compound	space group	system	theory	remark	result	expt.
AlNbO3	C2/m	-	r2SCAN meta-GGA	-	mass per unit volume 5.03 g cm⁻³; energy relative to the most stable decomposition products 61 meV/atom; cohesive energy Ec 6.60 eV atom⁻¹	-
orthorhombic NiLaC2	No. 38	-	r2SCAN meta-GGA	-	phonon-limited resistivity along the most conductive direction at 300 K 59.86 μΩ·cm; ratio of the resistivity along the least conductive direction to that along the most conductive 1.80; ρph(77 K) from Ziman's formula with r2SCAN 8.30 μΩ·cm; phonon-limited (1/ρ)(dρ/dT) at T = 300 K from r2SCAN 0.424 % per K; r2SCAN Drude scattering time τ at 300 K 6.2 fs; unscreened plasma frequency ωp from the r²SCAN functional 3.16 eV	-
PdCu3Zn4	I4/mmm	-	r2SCAN meta-GGA	-	net magnetic moment μ 0.0 Bohr magnetons per atom	-
laitakarite (Bi4Se2S)	-	-	r2SCAN+rVV10	-	mean atomic volume 30 Å^3/atom	-
V3(BO3)2	Pnnm	-	r2SCAN+U	-	maximum local magnetic moment 2.25 μ_B; saturation magnetization 0.00 T; magnetic energy difference ΔE = E_other − EFM (lowest-energy other order) -78 meV per magnetic atom	-
orthorhombic CaGe	No. 63	start: r²SCAN	G0W0 from r2SCAN	-	τe at 2 eV (G₀W₀) 4.0 fs; single-shot GW inelastic MFP of excited electrons at 2 eV 1.8 nm; G0W0 hole lifetime at 2 eV 4.8 fs; inelastic scattering length of holes at 2 eV in the G0W0 approximation 1.8 nm; single-shot GW inelastic MFP of excited electrons at 5 eV 0.6 nm	-
orthorhombic RaTl4Se7	No. 31	-	r2SCAN+rVV10	-	net magnetic moment μ 0.0 Bohr magnetons per atom	-
MgIr8Al7	P4/mmm	-	r2SCAN meta-GGA	-	mass per unit volume 13.45 g cm⁻³; energy relative to the most stable decomposition products -5 meV/atom; cohesive energy Ec 6.25 eV atom⁻¹; DOS at EF 0.10 per eV per atom	-
BaZn2As2	Pnma	wavelength: 940, thickness: 600, diameter: 5, bias: 1.2, gap: HSE06, bands: hse06	AMSET (on HSE06's bands)	-	electron mobility in the photodiode 97.2 cm² V⁻¹ s⁻¹; hole drift mobility in the photodiode 94.8 cm² V⁻¹ s⁻¹	-
orthorhombic Sc2PbO4	No. 62	-	r2SCANh	-	ion-clamped dielectric constant 5.30; lowest zone-centre optical mode frequency 19 cm-1; highest optical phonon frequency for q → 0 including the nonanalytic term 647 cm-1	-
CuAuWTe4	P-42c	temperature: 600, bands: hse06, carriers: holes, doping: 19	AMSET without the carriers' screening of phonons (r2SCAN's bands fitted to HSE06's, with spin-orbit coupling)	-	AMSET hole drift mobility at T = 600 K 75 cm² V⁻¹ s⁻¹; AMSET-calculated p-type mobility at 600 K along the axis with the second-highest mobility 91 cm² V⁻¹ s⁻¹; POP share of the total hole scattering rate at 600 K (pure crystal) 91 %; Fröhlich scattering rate for holes in the pristine material at 600 K 35.9 per ps; hole drift mobility μ computed using AMSET at a carrier density of 10¹⁹ cm⁻³ and 600 K 50 cm² V⁻¹ s⁻¹; σ (p = 10¹⁹ cm⁻³, 600 K, AMSET) 80 S/cm	-
monoclinic Bi6Mg5CaBa3	No. 8	-	a photodiode's simulation (drift-diffusion, with HSE06's gap and carriers and r2SCAN's spectrum)	-	photodiode 3 dB bandwidth 21.02 GHz; bandwidth-efficiency product 20.12 GHz; photodiode saturation current density 1682.1 A/cm²; QE at 980 nm 96 %	-
Mn2Fe3Ni3	P4/mmm	-	r2SCAN meta-GGA	-	formation energy -0.2 eV atom⁻¹	-
rhombohedral Pt2ZnTe2	No. 166	-	r2SCAN+rVV10	-	formation energy -0.3 eV atom⁻¹	-
orthorhombic Al2Te3	No. 44	-	r2SCAN+rVV10	-	mass per unit volume 4.55 g cm⁻³; energy relative to the most stable decomposition products 8 meV/atom; cohesive energy Ec 3.52 eV atom⁻¹	Al2Te3 (hexagonal): density = 4.5 g/cm³ (298 K); Al2Te3 (phase not stated): cohesive energy = 3.36 eV per atom (heats of formation)
rhombohedral MoB2	No. 166	spin-orbit: if heavy	r2SCAN meta-GGA	-	logarithmic average phonon frequency ω_log in r2SCAN, including any spin-orbit correction 25.4 meV; clean-limit λL (r2SCAN, SOC-corrected where applicable) 45 nm; coherence length ξ of the defect-free superconductor from r2SCAN, with any correction for spin-orbit interaction 82 nm; spread of the SC gap Δ(k) over the FS (r2SCAN, incl. any SOC correction) 74 %; electron–phonon coupling constant times mean square phonon energy (r2SCAN, including any spin–orbit correction) 981 meV²	-
orthorhombic Ti6FeSbO16	No. 47	-	r2SCAN+U	-	mass per unit volume 4.70 g cm⁻³; energy relative to the most stable decomposition products 6 meV/atom	-
Pt2TiO6	Pbcn	-	r2SCAN+U, quasi-harmonic to first order	-	mean linear thermal expansivity α (r2SCAN+U, T = 300 K) 4.1 ppm/K; average linear CTE (300–1000 K, r2SCAN+U) 5.5 ppm/K; thermodynamic Grüneisen parameter at 300 K from r2SCAN with a Hubbard U correction 1.01; isochoric thermal pressure coefficient γV at 300 K from r2SCAN with a Hubbard U correction 2.81 MPa/K	-
orthorhombic Pt2SiS6	No. 58	-	r2SCAN+rVV10	-	net magnetic moment μ 0.0 Bohr magnetons per atom	-
orthorhombic Be3Se2S	No. 36	-	HSE06 hybrid DFT	-	mean atomic volume 16 Å^3/atom	-
orthorhombic SiSe	No. 36	-	r2SCAN+D4	-	r2SCAN phonon thermal conductivity in the a direction at 300 K from Boltzmann transport theory 15.09 W/m·K; lattice contribution to the thermal conductivity along b at 300 K (Boltzmann transport, r2SCAN meta-GGA) 1.14 W/m·K; κph ∥ c (300 K, BTE, r2SCAN) 13.92 W/m·K; 4-phonon to total scattering rate ratio for heat-carrying modes (phonon BTE, r2SCAN, 300 K) 16.5 %; Λ at κ_cum/κL = 0.5 (r2SCAN phonon BTE, 300 K) 21.9 nm; directionally averaged lattice thermal conductivity κl at 300 K for a monoisotopic composition (Peierls–Boltzmann equation, r2SCAN) 10.41 W/m·K	-
(321) tetragonal Zn2Au4Ca surface	No. 139	-	r2SCAN meta-GGA	-	γ_surf 0.9 J/m²	-
tetragonal NiMgO2	No. 141	-	Boltzmann equation in r2SCAN+U	-	coherence fraction κC/κL at 300 K (r2SCAN+U, BTE) 1.28 %; mean fractional linewidth ⟨Γ/ω⟩ at T = 300 K from the r2SCAN+U phonon Boltzmann equation 1.02 %	-
(11-23) rhombohedral ReW2C3 surface	No. 155	-	r2SCAN meta-GGA	-	γ_surf 3.8 J/m²	-
triclinic ordered Cs2Te1.5S1.5	No. 1	-	r2SCAN meta-GGA	-	optical dielectric constant calculated with r2SCAN 5.24	-
trigonal Lu2Si2O7	No. 162	-	r2SCAN0	-	theoretical band gap 7.2 eV	Lu2Si2O7 (C2/m): optical gap = 7.15 eV (10 K, exciton peak in synchrotron VUV luminescence excitation)
rhombohedral Al6Ca3LiO12	No. 160	-	r2SCAN meta-GGA	the magnetic order is undecided	net magnetic moment μ 0.0 Bohr magnetons per atom	-
rhombohedral AlTlO2	No. 155	carriers: electrons	PBEsol, with HSE06's band energies	-	electron density-of-states effective mass (HSE06) 1.74 m_0; conduction-band valley factor 4.9	-
(110) tetragonal Th2KSi6N11 surface	No. 100	-	r2SCAN meta-GGA	-	ionisation energy 3.1 eV	-
tetragonal Zn4Cu9Sr	No. 140	-	r2SCAN meta-GGA	-	bulk elastic modulus 108 GPa	-
hexagonal AlTi2HfB8	No. 191	-	r2SCAN meta-GGA	-	shear modulus μ 188 GPa; modulus of elasticity 446 GPa	-
Li6Pd5As	P2/m	-	r2SCAN meta-GGA	-	mean atomic volume 14 Å^3/atom	-